Computed values

CaO₆PrSbSr (P1̄, no. 2) | hybrid DFT (HSE06) (remark: 4f levels left out) | computed VBM–CBM gap: 5.32 eV
Ca3Y3ScMg22 (R3m) | DFT (r2SCAN) | computed VBM–CBM gap: 0.00 eV
Cs₁₀Si₄Te₃ (P1, no. 1) | DFT (r2SCAN) | bulk modulus B: 9 GPa
As₂MgO₁₀Ti₂ (P2₁/c, no. 14) | r2SCAN+rVV10 | formation energy per atom: -2.43 eV atom⁻¹
EuGa3Nb12O35F (P1) | hybrid DFT (HSE06) | computed VBM–CBM gap: 0.69 eV
Al₂CuLiS₄ (P2₁, no. 4) | DFT (r2SCAN) (remark: no self-trapped carrier was found) | self-trapped hole (STH) binding energy: 0.00 eV
Au₂Ni₉O₁₃ (Cm, no. 8) | DFT (r2SCAN) | bulk modulus B: 114 GPa
ClOY (Pmmn, no. 59) | DFT (r2SCAN) | ρ: 3.44 g/cm³ | energy relative to competing phases: 70 meV per atom | atomisation energy per atom: 6.12 eV atom⁻¹
CaCoB2 (Pnma), (011) surface | DFT (r2SCAN) | surface energy: 1.24 J m⁻²
Li4CaAl2 (I4/mmm) | DFT (r2SCAN) | formation energy per atom: -0.13 eV atom⁻¹
B₂NbO₆Rb (Pc, no. 7) | DFT (r2SCAN) | magnetic moment: 0.00 μB per atom
Al₃Li (P6₃/mmc, no. 194) | DFT-PBEsol | bulk modulus B: 64 GPa
Rb2ThTi2O7 (I4/mmm) | DFT (r2SCAN) | atomic volume: 14.1 Å³ per atom
Al₄Cs₂ISb₃Te₂ (P4̄m2, no. 115) | hybrid DFT (HSE06) | computed VBM–CBM gap: 1.69 eV
anti-K2NiF4-type OSb₂Sr₄(001) surface | r2SCAN+rVV10 | ionization potential (IP): 3.49 eV
BaO (P6₃/mmc, no. 194) | hybrid DFT (HSE06) | computed direct band gap: 3.74 eV [measured: BaO (NaCl type, Fm-3m): smallest direct gap = 3.98 eV (single crystal, 2 K, direct gap at X point)]
Ir₂Mo₃O₁₂ (Ia3̄d, no. 230) | r2SCAN+U | shear modulus G: 30 GPa | Young's modulus E: 78 GPa
Ag₂O₇Ru₂ (Fd3̄m, no. 227) | r2SCAN+U | magnetic moment: 0.36 μB per atom
rutile (O₂Ti) | r2SCANh | atomic volume: 10.3 Å³ per atom [measured: volume = 10.39 Å³/atom (300 K, diffraction)]
orthorhombic Ag₂O₄S (Fddd, no. 70) | hybrid DFT (HSE06) | magnetic moment: 0.00 μB per atom
Bi₂O₄Sr (P4₂/mbc, no. 135) | hybrid DFT (HSE06) | computed direct band gap: 3.67 eV
SrBiNiTaO6 (Pc) | hybrid DFT (HSE06) | computed VBM–CBM gap: 4.29 eV
S₃₅Sc₂₉ (R3̄, no. 148) | r2SCAN+rVV10 | Wulff-averaged surface energy: 0.64 J m⁻² | relative area of the most exposed facet family in the Wulff construction: 46 % | ECS flatness: 2.18 | degree of elongation of the equilibrium particle shape: 1 | Wadell sphericity of the Wulff polyhedron: 0.79 | formation energy ΔE_f for a 5 nm crystallite: -2.040 eV atom⁻¹
F₆SrTi (Fm3̄m, no. 225) | hybrid DFT (HSE06) | computed direct band gap: 7.16 eV
Ge₃₉Se₃₂TcTe₈ (P1, no. 1) | DFT (r2SCAN) | atomic volume: 25.1 Å³ per atom
AlBaO₆SrTa (F4̄3m, no. 216) | DFT (r2SCAN) | formation energy per atom: -3.33 eV atom⁻¹
Nd₆O₂₀P₄Pb (P1̄, no. 2) | hybrid DFT (HSE06) (remark: with spin-orbit coupling) | energy relative to competing phases: 43 meV per atom
K₆O₁₂Si₄Sr (C2/m, no. 12) | DFT (r2SCAN) | shear modulus G: 22 GPa | Young's modulus E: 56 GPa
ZnBe2S3 (Imm2) | r2SCAN+rVV10 | magnetic moment: 0.00 μB per atom
AlGaO₃ (R3c, no. 161) | DD-r2SCANH with spin-orbit coupling | computed VBM–CBM gap: 7.45 eV [measured: AlGaO3 (alloy, R-3c): band gap = 6.45 eV (film, XPS energy-loss onset)]
B₁₈Nb₄Pt₆Ti₅ (P6̄m2, no. 187) | DFT (r2SCAN) | bulk modulus B: 253 GPa
BaGa₂Se₂Te₂ (Cccm, no. 66) | hybrid DFT (HSE06) | computed direct band gap: 1.92 eV